Simulation summary

| crystal | space group | method | remark | formation energy per atom [eV per atom] | measured |
|---|---|---|---|---|---|
| tetragonal SrAgF4 | I4/mcm, no. 140 | r2SCAN | - | -2.75 | - |
| AuCu | Pm-3m | OFR2 | - | -0.04 | AuCu (P4/mmm): formation enthalpy -18 kJ/mol (at 320 K, by liquid tin solution calorimetry) |
| monoclinic ZrTiNb2N2 | Pm, no. 6 | HSE06 | doubtful: it includes the strain energy of another functional's geometry | -1.20 | - |
| tetragonal LaCoAl6 | P4/mmm, no. 123 | r2SCAN | - | -0.39 | - |
| rhombohedral Lu2In2S | R-3m, no. 166 | HSE06 | - | -0.95 | - |
| monoclinic TiSe3 | P21/m, no. 11 | HSE06+D3(BJ) | - | -0.99 | - |
| orthorhombic NiB | Pnma, no. 62 | RPA@r2SCAN | - | -0.15 | NiB (orthorhombic, Cmcm): formation enthalpy -46.4 kJ/mol (298 K) |
| tetragonal ReInAl2 | I4/mmm, no. 139 | HSE06 | - | 0.12 | - |
| BaTiNiAs2 | I-4m2 | r2SCAN | - | -1.06 | - |
| C3Si11 | R3m | WC | doubtful: it includes the strain energy of another functional's geometry | 0.28 | - |
| hexagonal YZn3N3 | P63/mmc, no. 194 | SOGGA11 | doubtful: it includes the strain energy of another functional's geometry | -0.36 | - |
| monoclinic Cu2CdSnSeSTe2 | Cm, no. 8 | PET-OMat-S (machine-learned potential) | - | -0.29 | - |
| KRh2P2 | I4/mmm | BEEF-vdW | - | -0.73 | - |
| tetragonal Ta7Ir | I4/mmm, no. 139 | PBEsol | - | -0.22 | - |
| tetragonal Gd3InO | P-4m2, no. 115 | SevenNet-l3i5 (machine-learned potential) | - | -1.46 | - |
| monoclinic Zn3PBrI2 | Pm, no. 6 | MACE-MPA-0+D3(BJ) (machine-learned potential) | - | -0.67 | - |
| orthorhombic W2NbCN2 | Imm2, no. 44 | r2SCAN | - | -0.48 | - |
| rhombohedral CdInGaSiO6 | R3, no. 146 | optB88-vdW | - | -2.02 | - |
| laitakarite (Bi4Se3) | R-3m, no. 166 | r2SCAN+rVV10 | - | -0.31 | - |
| monoclinic W10AgAu | C2/m, no. 12 | HSE06 | - | 0.41 | - |
| Sr3As2 | P-3m1 | LDA | - | -1.15 | Sr3As2 (phase not stated): formation enthalpy -147.3 kcal/mol, or -1.278 eV/atom (298 K) |
| SnPtS3Se | Cm | optB86b-vdW | doubtful: it includes the strain energy of another functional's geometry | -0.49 | - |
| tetragonal HfZr4Ag | P4/mmm, no. 123 | LAK | doubtful: it includes the strain energy of another functional's geometry | 0.07 | - |
| rhombohedral Ta6C3N | R3, no. 146 | LDA | doubtful: it includes the strain energy of another functional's geometry | -0.79 | - |
| monoclinic Ta2VGeSi5 | C2, no. 5 | rVV10 | doubtful: it includes the strain energy of another functional's geometry | -0.25 | - |
| rhombohedral Sc2Mn3Fe | R-3m, no. 166 | PBEsol | - | -0.19 | - |
| orthorhombic TiVCSi | Pmm2, no. 25 | vdW-DF2 | - | -0.19 | - |
| Pt4Pd6LiCu | I4/mmm | AM05 | doubtful: it includes the strain energy of another functional's geometry | -0.09 | - |
| trigonal Cd3Mg3Se5Te | P3m1, no. 156 | HSE06 | - | -1.03 | - |
| trigonal KLiBe2As2 | P-3m1, no. 164 | r2SCAN | - | -0.56 | - |
| tetragonal ordered Sr0.8Ba0.2S | I4/mmm, no. 139 | PET-MAD-S 1.6 (machine-learned potential) | - | -2.49 | - |
| Rb2AuI | P4/mmm | PBEsol | - | -0.85 | - |